Simulation summary

When ScInYGaN₄ [No. 10] (-1.6% uniaxial strain along [100]) is calculated with revPBE, the calculated lowest direct bandgap is 0.312 eV. We ran HSE06 on InGaB₂N₄ [No. 111] and found that its calculated lowest direct bandgap is 3.063 eV. We ran HSE06@PBE on Zr₂GeSiO₈ [No. 143] and found that its calculated lowest direct bandgap is 6.300 eV. When Li7VO6 [R3] is calculated with GGA-PBEsol, the calculated lowest direct bandgap is 1.837 eV. We ran GGA-PBEsol on YGaAl₂N₄ [No. 111] and found that its calculated lowest direct bandgap is 2.515 eV. When wurtzite H₄NF is calculated with GW (G₀W₀@PBE), the calculated lowest direct bandgap is 9.812 eV. We ran HSE06 on MgZnF4 [P-421m] (+2% biaxial strain in the (001) plane) and found that its calculated lowest direct bandgap is 7.329 eV. When ScAlN2 [P4/mmm] is calculated with B3LYP, the calculated lowest direct bandgap is 2.289 eV. We ran HSE06@PBE on Sn₂S₃Se [No. 44] (+1.5% biaxial strain in the (001) plane) and found that its calculated lowest direct bandgap is 1.516 eV. When MgZn₃O₄ [No. 38] (-2.4% uniaxial strain along [010], other dimensions held) is calculated with HSE06@PBE, the calculated lowest direct bandgap is 3.047 eV. Experiment gives MgZn3O4 (alloy, P63mc) a band gap of 3.83 eV (film, optical absorption). When In₂BP₂As [No. 44] is calculated with LDA, the calculated lowest direct bandgap is 0.665 eV. When α-Pb₃V₂O₈ is calculated with r²SCAN, the calculated lowest direct bandgap is 3.049 eV. When Sc2In2Al3N7 [Cm] is calculated with GGA-PBEsol, the calculated lowest direct bandgap is 2.427 eV. When SnSi₃O₈ [No. 25] is calculated with HSE06, the calculated lowest direct bandgap is 5.006 eV. When Pt₃Ta₂Se₈ [No. 55] is calculated with PBE0@PBE, the calculated lowest direct bandgap is 1.934 eV. When Bi₃SbSe₃Te₃ [No. 8] (+1% biaxial strain in the (001) plane) is calculated with GGA-PBEsol (remark: doubtful: the gap is so narrow that the bands may be crossed or inverted), the calculated lowest direct bandgap is 0.062 eV. We ran r²SCAN on BeHg3Zn2Se6 [Cm] and found that its calculated lowest direct bandgap is 0.370 eV. When matlockite-type BaFCl [P4/nmm] is calculated with HSE06@PBE, the calculated lowest direct bandgap is 6.869 eV. We ran LDA on LaYAl2O6 [R32] (-3% uniaxial strain along [0001]) and found that its calculated lowest direct bandgap is 4.439 eV. When Cd2SSe [Pm] (-1.5% uniaxial strain along [100]) is calculated with HSE06@PBE, the calculated lowest direct bandgap is 1.599 eV. We ran HSE06 on Cs6OCl4 [R-3c] (+1% biaxial strain in the (0001) plane) and found that its calculated lowest direct bandgap is 3.043 eV. We ran GW (G₀W₀@PBE) on KNaLi₂Se₂ [No. 99] (+2% biaxial strain in the (001) plane, other dimensions held) and found that its calculated lowest direct bandgap is 3.520 eV. We ran HSE03 on PbSnHfTiO6 [F-43m] (at 6 GPa) and found that its calculated lowest direct bandgap is 2.838 eV. When Sc2In2GaN5 [R3m] (+3% uniaxial strain along [0001]) is calculated with HSE06, the calculated lowest direct bandgap is 2.303 eV. We ran TPSS on β-MoSi₂ [No. 180] (+3.6% biaxial strain in the (0001) plane, other dimensions held) (remark: doubtful: the gap is so narrow that the bands may be crossed or inverted) and found that its calculated lowest direct bandgap is 0.411 eV. We ran PBEsol0 on 3R-GaSe and found that its calculated lowest direct bandgap is 2.060 eV. In experiments on GaSe (R3m), the band gap is 2.0 eV. We ran HSE06 on Hf₃TiO₈ [No. 115] and found that its calculated lowest direct bandgap is 3.792 eV. We ran GW (G₀W₀@LDA) on HfSnO4 [P4/mmm] (at 4 GPa) and found that its calculated lowest direct bandgap is 2.375 eV. When A-type Y₂O₃ [No. 164] is calculated with HSE06, the calculated lowest direct bandgap is 5.911 eV. Experiment gives Y2O3 (cubic, Ia-3) a band gap of 5.6 eV. When tetragonal PbTiO₃ (-1.5% uniaxial strain along [110]) is calculated with revPBE, the calculated lowest direct bandgap is 2.911 eV. When Li2TaNbO6 [R-3] is calculated with HSE03, the calculated lowest direct bandgap is 4.182 eV. When a two-dimensional crystal of BiSbTe₃ is calculated with PBE0@PBE, the calculated lowest direct bandgap is 2.005 eV.